| compound | space group | theory | remark | volume [Å³/atom] | expt. |
|---|---|---|---|---|---|
| GeSi3 | P2/m | PET-OMAD-S (machine-learned potential) | - | 20.6 | - |
| Sn2TiZrBa4O12 | I4/mmm | rigid-ion Morse (force field) | - | 13.9 | - |
| B2 RuTi | - | PBE | - | 14.6 | volume = 14.42 Å³/atom (diffraction) |
| FeRuBr6 | R3 | rev-vdW-DF2 | doubtful | 25.8 | - |
| Pb2TeS | P4/mmm | PBE | - | 31.6 | - |
| Ni5FeCoMn | P4/mmm | MEAM (force field) | - | 11.3 | - |
| NiPt2Fe | Pmmm | PBEsol | - | 13.1 | - |
| GeSi2C2Sn | Imm2 | PBEsol | - | 14.7 | - |
| ZrHfLa2O7 | Imma | r2SCAN | - | 14.3 | - |
| NbSiC2 | P6_3mc | r2SCAN | - | 12.3 | - |
| SnSi5C6 | P31m | LDA | - | 10.8 | - |
| Zn4Cd6S6TeSe3 | P1 | PBEsol | - | 24.2 | - |
| Pb3GeSe4 | I4/mmm | rev-vdW-DF2 | - | 27.7 | - |
| AlGa4P5 | Imm2 | PET-MAD-S 1.6 (machine-learned potential) | - | 20.3 | - |
| ScGaAl2P4 | P4/mmm | r2SCAN | - | 17.0 | - |
| ZnMg2CdO4 | Amm2 | PBEsol | - | 13.5 | - |
| MgCdO2 | P4/mmm | PBE | - | 11.9 | - |
| In2NP | P3m1 | PBE | - | 21.0 | - |
| InVO4 | I41/a | PBEsol | - | 10.9 | InVO4 (Cmcm): volume = 13.53 Å³/atom (diffraction) |
| Ge3N4 | I-43d | PBE | - | 11.6 | - |
| AgCuAl2 | P4mm | LDA | - | 14.4 | - |
| Ni2GeSi | P2_1 | PBE | - | 12.4 | - |
| Ge3Sn2Si3 | Cm | PBE | - | 25.5 | - |
| HgCdTeSe | Pm | Stillinger-Weber (force field) | - | 30.8 | - |